Relaxed structures from a DFT study of CdTe (F-43m) with Na on 6.25% of the Cd sites (9.0×10²⁰ cm⁻³); periodic array of neutral dopants, at the undoped r2SCAN+rVV10 lattice

They can include metastable forms, forms that only their symmetry keeps from distorting, and reference structures, such as a clean host or a free molecule. Many lattices were held, and may come from another functional.

A doped cell (Cd15NaTe16), relaxed in r2SCAN on the undoped crystal's lattice:
{"group": "I-43m", "cell": {"a": 13.034}, "sites": [["Cd", "6b", 0, 0, 0.5], ["Cd", "24g", 0.0026, 0.2509, 0.2509], ["Na", "2a", 0, 0, 0], ["Te", "8c", 0.1296, 0.1296, 0.1296], ["Te", "24g", 0.1238, 0.1238, 0.6263]]}
